{"compound": "tetragonal AgCuCa10", "space_group": "I4/mmm", "method": "BLYP", "remark": "doubtful: it includes the strain energy of another functional's geometry", "ΔH_mix relative to Ca5Ag (P4/mmm) and Ca5Cu (P4/mmm) [meV atom⁻¹]": 2.441}
{"compound": "tetragonal TiAg4Se4", "space_group": "I-42m", "method": "LDA", "remark": "doubtful: it includes the strain energy of another functional's geometry", "heat of formation [eV/atom]": -0.35}
{"compound": "AgZn2AlSe3S", "space_group": "Cm", "method": "PBEsol", "V/N [Å³ per atom]": 22.3}
{"compound": "tetragonal TlGaOs", "space_group": "I4mm", "method": "r2SCAN", "mass per unit volume [g cm⁻³]": 14.36, "avg. NN distance r_NN [angstrom]": 2.647, "a [angstrom]": 3.306}
{"compound": "tetragonal Fe2B", "space_group": "I4/mcm", "method": "r2SCAN+SOC", "theoretical band gap [eV]": 0.00, "expt.": "band gap 0 eV (a metal, no gap)"}
{"compound": "tetragonal GaInNa2Te4", "space_group": "I-4", "method": "r2SCAN", "mass per unit volume [g cm⁻³]": 4.256, "avg. NN distance r_NN [angstrom]": 2.769, "a [angstrom]": 7.183, "lattice parameter c [angstrom]": 11.21, "average Te-site bond length (4 nearest neighbors) [angstrom]": 2.912}
{"compound": "tetragonal Mg4CsP2As", "space_group": "P4/mmm", "method": "r2SCAN", "heat of formation [eV/atom]": -0.81}
{"compound": "orthorhombic CrSi2", "space_group": "Fddd", "system": "+1% biaxial strain in the (001) plane", "method": "r2SCAN+rVV10", "strain energy E_s [meV atom⁻¹]": 2.541, "mean in-plane stress σ_∥ (positive = tensile) [GPa]": 3.455}
{"compound": "Ru", "space_group": "Pm-3n", "method": "PET-OMat-S (machine-learned potential)", "V/N [Å³ per atom]": 14.2, "expt.": "Ru (P63/mmc): volume 13.55 Å³/atom (diffraction)"}
{"compound": "monoclinic BiLu2AsO8", "space_group": "C2", "system": "+2.4% biaxial strain in the (001) plane, other dimensions held", "method": "r2SCAN", "static k value": 18.6}
{"compound": "tetragonal ZnIrBa2N", "space_group": "P4/mmm", "system": "-2% uniaxial strain along [110]", "method": "HISS", "remark": "without LO-TO splitting", "highest Γ-point phonon frequency [1/cm]": 811}
{"compound": "NaCl-type BaO", "method": "HSE06", "theoretical band gap [eV]": 3.36, "expt.": "band gap 3.98 eV (NaCl structure, 2 K, direct, at X)"}